Computed values

r2SCAN+rVV10 gives HK2Sb in No. 144 a V/N of 36 Å^3/atom.
HSE06 gives the lithium molybdenum nitride LiMo2N3 in No. 182 a calculated minimum direct band gap of 0.82 eV.
r2SCAN+rVV10 predicts that La4GaN5 in Cmc21 has a magnetic moment of 0.0 μB per atom.
PBEsol predicts that Cs3CuS4SeW in No. 11 has a magnetic moment of 0.0 μB per atom.
r²SCAN gives the zirconium thallium carbide Zr8Tl5C6 in No. 10 an enthalpy of formation of -0.7 eV atom⁻¹.
r²SCAN gives AuNaO8S2 in No. 14 a V/N of 14 Å^3/atom. Experimentally, it has a volume of 13.67 Å³/atom (diffraction).
r²SCAN gives a (01-12)-oriented surface of W7Mo intermetallic in No. 166 a r2SCAN E_ads(H2O, molecular) of -0.67 eV.
r²SCAN predicts that the barium ruthenium boride BaRu2B2 in No. 139 has a V/N of 18 Å^3/atom.
r2SCAN+U gives the iridium molybdenum oxide IrMoO4 in No. 13 a magnetic moment of 0.2 μB per atom.
RPBE gives the Heusler AlFe2Ti(100) surface (remark: on the Fe side of (100), nearest to Fe) an E_a(N2(g) dissociative adsorption, RPBE) of 0.03 eV.
r2SCAN+U gives FeOF in Pmc21 a calculated electronic band gap of 2.6 eV.
r²SCAN predicts that MnFeCo2 intermetallic in No. 225 has a ρ of 8.27 g/cm^3, an energy above the convex hull of competing phases of 19 meV atom⁻¹, a cohesive energy of 4.52 eV atom⁻¹ and a D(E_F) of 0.38 per eV per atom.